trigonal Ba2Al3InO8 in P3 by DFT (PBEsol) -> highest Γ-point phonon frequency of the simulation cell 949.2 cm^-1
orthorhombic La2Al2O2Se3S in Pmc21, on the lattice of La2Ga2O2Se3S by HSE06 hybrid DFT (remark: without LO-TO splitting) -> maximum zone-center phonon frequency (no LO-TO splitting) 792 cm^-1
orthorhombic MoPt3 in Pmmn by HSE06 hybrid DFT -> ΔE_f -0.33 eV per atom
Nb5MoSn2 in P-4m2 by DFT (PBEsol) -> ΔE_f -0.22 eV per atom
monoclinic RbLiCd3O4 in Cm, -0.5% uniaxial strain along [010] by MACE-MPA-0 (machine-learned potential) -> energy difference ΔE with respect to the unstrained lattice 0.087 meV/atom, uniaxial stress (+ tensile, − compressive) -0.337 GPa
Al4P2AsSb in I-4 by GFN1-xTB (tight binding) -> volume per atom 22.1 Å³/atom
ZnSc2ZrN4 in I-4 by evGW@r2SCAN -> calculated electronic band gap 4.02 eV
cubic BaSi2 in P4332, -1.2% biaxial strain in the (001) plane by HSE06 hybrid DFT -> calculated electronic band gap 0.33 eV; vs measured: unstrained BaSi2 (orthorhombic): band gap 1.3 eV (polycrystal, resistivity vs temperature)
tetragonal CsNaI2 in P4/nmm by DFT (PBEsol) -> ΔE_f -1.51 eV per atom
LaSe2 in C2/m by DFT (PBEsol) -> calculated electronic band gap 1.21 eV; vs measured: LaSe2 (P21/c): band gap 1.06 eV (film, optical transmission)
rhombohedral NaLi2BiBr6 in R-3, +2.25% biaxial strain in the (0001) plane by r2SCAN meta-GGA -> ε(0) 13.7
RuTaO4 in I41md by r2SCAN meta-GGA -> volume per atom 11.2 Å³/atom
trigonal CuAl5 in P-3m1 by r2SCAN meta-GGA -> lowest ω_opt(Γ) (< 0 if imaginary) 82.93 cm^-1
SrMgCu2Zn2 in P-3m1 by DFT (PBEsol) -> DOS near E_F (about ±0.2 eV) 0.432 states/eV per atom, Hill shear modulus 30.70 GPa, Hill-averaged Young's modulus 78.30 GPa, second-order elastic constant C11 126.8 GPa, second-order elastic constant C12 41.77 GPa, second-order elastic constant C13 28.99 GPa
SnSi6C7 in R3m by r2SCAN meta-GGA -> ΔE_f -0.11 eV per atom
tetragonal RhSn2 in I4/mcm by DFT-LDA (remark: doubtful) -> DOS near E_F (about ±0.4 eV) 0.422 states/eV per atom
tetragonal TaZrCrRu in P4mm by MACE-MPA-0 (machine-learned potential) -> ΔE_f -0.24 eV per atom
TiCu3 in Pm-3m by HSE06 hybrid DFT (remark: doubtful) -> lowest ω_opt(Γ) (< 0 if imaginary) 115.3 cm^-1
monoclinic Mn2Fe2PdPt in P2/m by PBEsol+SOC (remark: not the ground state) -> DOS near E_F (about ±0.2 eV) 0.944 states/eV per atom, maximum atom-resolved spin moment 3.385 μ_B, largest magnitude of the atomic orbital moment μ_L 0.055 μ_B
monoclinic Sn3SiGe4 in Cm, at 1.5 GPa by PET-OMAD-S (machine-learned potential) (remark: without LO-TO splitting) -> maximum zone-center phonon frequency (no LO-TO splitting) 338 cm^-1
tetragonal Ru2CoAl3 in P4/mmm by r2SCAN meta-GGA -> unit-cell edge length a 2.940 Å, lattice parameter c 8.793 Å, volumetric mass density 7.471 g/cm3, mean nearest-neighbour (NN) spacing 2.533 Å
orthorhombic ReRh2 in Cmcm, +2% biaxial strain in the (010) plane, other dimensions held by DFT (PBEsol) -> DOS near E_F (about ±0.2 eV) 0.673 states/eV per atom, energy difference ΔE with respect to the unstrained lattice 26.65 meV/atom, direction-averaged in-plane stress σ_ip (positive for tension) 14.69 GPa
rhombohedral Hf2GaC in R-3m by DFT (PBEsol) -> ΔE_f -0.80 eV per atom
monoclinic AlAsO4 in P21 by DFT (PBEsol) -> average electron effective mass 0.57 m_e